Simulation summary

monoclinic KCrF3, (001)-plane biaxial strain: -2.4%, cell clamped out of plane; PBE; largest atomic spin magnetic moment 3.710 Bohr magnetons; E_strain 8.677 meV/atom; average in-plane normal stress (+ tensile, − compressive) -3.509 GPa; vs lab value: unstrained KCrF3 (monoclinic perovskite (I112/m), C2/m): ordered moment 3.34 μB (for Cr, 10 K, neutron powder diffraction)
CdMnSe2 (space group P3m1, trigonal); PBEsol; largest atomic spin magnetic moment 4.184 Bohr magnetons
α-MnSO4, alternating spin-up and spin-down (001) planes; r2SCAN; largest atomic spin magnetic moment 4.589 Bohr magnetons; ΔE vs. FM start -9.40 meV per Mn atom; vs lab value: MnSO4 (Cmcm): ordered moment 4.8 μB (for Mn, at 4.2 K, by neutron diffraction, on a polycrystal)
BeMnPCl (space group Cm, monoclinic); LDA; largest atomic spin magnetic moment 4.060 Bohr magnetons
La2NiO4 (space group Fmmm, orthorhombic), strained +6.75% in shear between [001] and [110]; PBEsol; largest atomic spin magnetic moment 1.154 Bohr magnetons; E_strain 12.90 meV/atom; shearing stress 4.709 GPa; vs lab value: unstrained La2NiO4 (phase not stated): ordered moment 1.68 μB (for Ni, neutron diffraction)
Na3Gd3GaAs4 (space group P63mc, hexagonal); PBE+U; largest atomic spin magnetic moment 7.060 Bohr magnetons
BiSbNi2O6 (space group R3, rhombohedral); PBE+U; largest atomic spin magnetic moment 1.780 Bohr magnetons
cattierite (CoS2), pressurized to 1.5 GPa; HSE06; largest atomic spin magnetic moment 1.097 Bohr magnetons; vs lab value: CoS2 (Pa-3) at ambient pressure: ordered moment 0.85 μB (for Co, neutron diffraction)
Ni5MoO8 (space group C2/m, monoclinic); r2SCAN; largest atomic spin magnetic moment 1.610 Bohr magnetons
Eu2AgCuAs2 (space group P-6m2, hexagonal), in the unit cell of Eu2AgCuP2; SCAN; largest atomic spin magnetic moment 6.611 Bohr magnetons
cubic perovskite RbMnF3 (space group Pm-3m); r2SCAN; largest atomic spin magnetic moment 4.547 Bohr magnetons
Ce2YScO6 (space group P3m1, trigonal), pressurized to 8 GPa; LDA (VWN); largest atomic spin magnetic moment 0.843 Bohr magnetons
CuCrO2 (space group C2/m, monoclinic), uniaxially strained by +2.4% along [001]; LDA+U; largest atomic spin magnetic moment 2.837 Bohr magnetons; vs lab value: unstrained CuCrO2 (R-3m): ordered moment 2.8 μB (single crystal, for Cr, 5 K, neutron diffraction)
Zr11VO24 (space group Pmm2, orthorhombic), +2% (001) biaxial strain; HSEsol; largest atomic spin magnetic moment 0.778 Bohr magnetons
La4TiV2O12 (space group P1, triclinic); PBE+U; largest atomic spin magnetic moment 0.980 Bohr magnetons
CsCr3F10 (space group Fm-3m); r2SCAN; largest atomic spin magnetic moment 3.060 Bohr magnetons
Sc2Ni2N3Cl3 (space group P-6m2, hexagonal); PW91; largest atomic spin magnetic moment 0.961 Bohr magnetons
Sb2RuFeO6 (space group C2/m, monoclinic), pressurized to 20 GPa; HSE03 (remark: doubtful); largest atomic spin magnetic moment 1.353 Bohr magnetons
Zr2VWSe8, atomically thin sheet; PBE (remark: not the ground state; doubtful); largest atomic spin magnetic moment 1.539 Bohr magnetons
CrZrO3 (space group Pnma, orthorhombic); r2SCAN (remark: not the ground state); largest atomic spin magnetic moment 3.677 Bohr magnetons
ilmenite-type MnNiO3 (space group R-3), +1.6% biaxial strain in the (0001) plane; PBEsol; largest atomic spin magnetic moment 2.492 Bohr magnetons; vs lab value: unstrained MnNiO3 (R-3): ordered moment 2.2 μB (for Mn, neutron diffraction)
La8Ni3MnO17 (space group C2, monoclinic); PBE+U; largest atomic spin magnetic moment 3.240 Bohr magnetons
CoBr2, atomically thin sheet; LAK; largest atomic spin magnetic moment 2.632 Bohr magnetons
brucite-type H2NiO2; B3LYP; largest atomic spin magnetic moment 1.687 Bohr magnetons; vs lab value: ordered moment 2 μB (beta, brucite type, powder, for Ni, neutron diffraction)
Cs2In2Fe2O7 (space group P-31m, trigonal); r2SCAN; largest atomic spin magnetic moment 4.130 Bohr magnetons
RbNiHfF7 (space group Cmcm, orthorhombic); r2SCAN; largest atomic spin magnetic moment 1.790 Bohr magnetons
CuIn2O4 (space group Fd-3m, cubic); HSE06; largest atomic spin magnetic moment 0.624 Bohr magnetons
BaAgMn2F7 (space group Imma, orthorhombic); PBE+U; largest atomic spin magnetic moment 4.680 Bohr magnetons
Ba5FeAl8 (space group C2/m, monoclinic); PBE; largest atomic spin magnetic moment 2.510 Bohr magnetons
CsNaMnF6 (space group F-43m, cubic); PBE+U; largest atomic spin magnetic moment 2.930 Bohr magnetons
wolframite NiWO4; PBEsol; largest atomic spin magnetic moment 1.541 Bohr magnetons; vs lab value: ordered moment 2.25 μB (single crystal, for Ni, single-crystal neutron diffraction)
FePb2TaO6 (space group Fm-3m, cubic); PBE; largest atomic spin magnetic moment 3.998 Bohr magnetons; vs lab value: FePb2TaO6 (alloy, R3m): ordered moment 3.08 μB (for Fe, 10 K, neutron powder diffraction)